DFT results

PdSe in F-43m
functional: SevenNet-l3i5 (machine-learned potential)
average volume per atom: 22.8 Å³ per atom
observed: PdSe (P42/mbc): volume 19.50 Å³/atom (153 K, diffraction)

low kalsilite (AlKSiO$_4$)
functional: r2SCAN meta-GGA
CBM effective mass: 0.50 m₀

ordered Zr$_{0.5}$Hf$_{0.5}$Si$_{0.5}$Ge$_{0.5}$ in Pm
functional: DFT (PBEsol)
mean distance between the hafnium site and the 7 closest atoms: 2.772 Å

ordered In$_{0.5}$Ga$_{0.5}$N in Cm, -1.5% uniaxial strain along [010]
functional: DFT (PBEsol)
maximum first-shell bond length around nitrogen: 2.174 Å
mean transverse normal strain: 0.405 %

ordered Zr$_{0.25}$Ti$_{0.75}$Si in Pm, +3.6% biaxial strain in the (001) plane, other dimensions held
functional: DFT-LDA
near-Fermi-level density of states (DOS, window half-width ≈ 0.2 eV): 0.338 states/eV per atom

YScInN3 in P3m1
functional: PET-OMAD-S+D3(BJ) (machine-learned potential)
ΔE$_f$: -1.37 eV/atom

SnPdAg$_2$ in Pmm2
functional: DFT (PBE)
near-Fermi-level density of states (DOS, window half-width ≈ 0.2 eV): 0.367 states/eV per atom

NbSSe in P-3m1
functional: DFT-LDA
near-Fermi-level density of states (DOS, window half-width ≈ 0.2 eV): 0.889 states/eV per atom

Sn$_2$AgAu in P3m1
functional: LAK
near-Fermi-level density of states (DOS, window half-width ≈ 0.4 eV): 0.388 states/eV per atom

HfSiC2 in P63mc
functional: MACE-MPA-0 (machine-learned potential)
average volume per atom: 13.5 Å³ per atom

ordered RbAuI$_{2.5}$Cl$_{0.5}$ in Cm, -3% biaxial strain in the (100) plane, other dimensions held
functional: DFT (PBEsol)
remark: doubtful: the gap is so narrow that the bands may be inverted
CBM effective mass: 0.08 m₀

Nb$_2$Ba$_2$O$_7$ in Cmc2$_1$
functional: DFT (PBEsol)
average volume per atom: 14.5 Å³ per atom

Mg3SSe2 in I-4m2
functional: revPBE+D3(BJ)
ΔE$_f$: -1.32 eV/atom

BiSbSe3, sheet
functional: RPBE
remark: doubtful
valence band maximum below the vacuum level: 5.75 eV

Ni$_5$PdFeMn in P4/mmm
functional: DFT (PBEsol)
remark: doubtful
total magnetic moment per atom: 0.59 μB per atom

ReW3Se4Te4 in P3m1
functional: r²SCAN+rVV10
near-Fermi-level density of states (DOS, window half-width ≈ 0.4 eV): 0.167 states/eV per atom
DOS spin polarization near E$_F$: 59.62 %